Calculated properties

According to MS-PBEl, IrPtNi2Al4 (R-3m) has a cell volume per atom of 13 Å3/atom.
According to SevenNet-0 (machine-learned potential), Co8Mn3FeGa4 (Pm-3m) has a cell volume per atom of 12 Å3/atom.
At the vdW-DF3-opt1 level, Se (R-3m) (pressure: 8 GPa) shows a cell volume per atom of 21 Å3/atom. In the lab, Se (P21/c) at ambient pressure shows a volume of 30.13 Å³/atom (diffraction).
According to r²SCAN, Ti2V3Rh (R-3m) (keeping the Hf2V3Rh lattice) has an electronic DOS in a window of about ±0.2 eV centered on the Fermi energy of 0.572 states/eV per atom, a VRH shear modulus G of 60.52 GPa, a Young's modulus (Voigt–Reuss–Hill average) of 156.8 GPa, a second-order elastic constant C11 of 193.8 GPa, a second-order elastic constant C12 of 80.75 GPa and a second-order elastic constant C13 of 96.62 GPa.
According to GGA-PBEsol, Magnéli phase V8O15 (remark: doubtful: the smearing may have much effect on the result) has a magnetic moment per atom of 0.4 μ_B/atom.
At the r²SCAN+D3(BJ) level, ZnAs2Te (R3m) (+1% biaxial strain in the (0001) plane, other dimensions held) shows a computed lowest direct bandgap of 0.761 eV.
According to GGA-PBEsol, Al2GaPAs2 (Imm2) (+2.25% shear strain between [100] and [001]) has a low-frequency dielectric constant of 12.
According to r²SCAN, Ni2P (I4/mcm) has a cell volume per atom of 11 Å3/atom. Experiment gives Ni2P (P-62m) a volume of 11.17 Å³/atom (diffraction).
At the r²SCAN level, Ag5PdAl (P1) (pressure: 8 GPa) shows a cell volume per atom of 16 Å3/atom.
At the DFT-LDA level, MnCu4Al5 (P4/mmm) shows an electronic DOS in a window of about ±0.2 eV centered on the Fermi energy of 0.359 states/eV per atom, a spin polarisation in the vicinity of the Fermi level of -39.63 % and a maximum spin magnetic moment on a single atom of 0.969 Bohr magnetons.
At the GGA-PBEsol level, Li2ZnGeS4 (Ama2) shows a density ρ of 2.975 g/cm³, a mean NN distance of 2.262 Å, an a-axis length of 7.771 Å, a b-axis lattice constant of 7.847 Å and a lattice parameter c of 10.26 Å. When Li2ZnGeS4 (α, orthorhombic) is measured, the density is 2.922 g/cm³ (X-ray density).
At the GGA-PBEsol level, ZrV3O8 (Cm) shows a cell volume per atom of 12 Å3/atom.
According to r²SCAN, LiLa2O3H (Immm) (shear strain of +3% between the [100] and [010] directions) has a CBM effective mass of 0.67 m_0.
At the PET-OMat-S (machine-learned potential) level, H4MnP3NS6 (R3) shows a bulk elastic modulus of 19 GPa.
According to HSE, NiAg2Cu2Al5 (Cm) has a cell volume per atom of 15 Å3/atom.
According to rev-vdW-DF2, MnGeO2 (Cmc21) ((010) in-plane biaxial strain of +1%) has a CBM effective mass of 0.40 m_0.